Computed values

Compound; Symmetry; System; Functional; Remark; Result; measured
AgI; F-43m, cubic; -; DFT-PBE; of the electrons alone, at long wavelengths; "refractive index 2.26; birefringence 0.000"; "refractive index 2.22 (sphalerite, at 589 nm); AgI (iodyrite, P63mc): size of the birefringence 0.01 (single crystal, at 589 nm)"
zinc-blende CdSe; F-43m; -; DFT (r2SCAN); -; cohesive energy 2.56 eV per atom; CdSe (P63mc): cohesive energy 484 kJ/mol, or 2.51 eV per atom (heats of formation)
tetragonal LaOCl; -; -; r2SCAN+rVV10; -; formation energy -3.58 eV/atom; formation enthalpy -1014 kJ/mol (powder, average of published experimental values)
monazite NdPO4; -; -; revPBE+D3; -; static dielectric constant 11.7; static permittivity 10.3 (ceramic, microwave frequency)
α-MoSi2; I4/mmm, tetragonal; -; DFT-PBE; -; "isotropic shear modulus 180 GPa; isotropic Young's modulus 418 GPa; isotropic Poisson's ratio 0.161; elastic constant C11 394 GPa; elastic constant C12 112 GPa; elastic constant C13 88.5 GPa"; shear modulus 191 GPa, Young's modulus 407 GPa, Poisson's ratio 0.17 (ceramic), C11 417 GPa, C12 115 GPa (C11b, single crystal, 0 K values), C13 87.5 GPa (C11b, single crystal, 0 K values)
gray As; R-3m; -; AM05, Reuss's bound, as under hydrostatic pressure; -; bulk modulus 45 GPa; bulk modulus 63.1 GPa (298 K)
Cs2In2(Te4O10)(TeO3)2; P-1; on the r2SCAN structure; G0W0 and the Bethe-Salpeter equation, for the lowest exciton, which may be dark or indirect; -; calculated optical gap 4.31 eV; -
MoAg2I4O14; C2/c, monoclinic; -; r2SCAN, corrected for spin-orbit coupling; -; calculated band gap 2.07 eV; -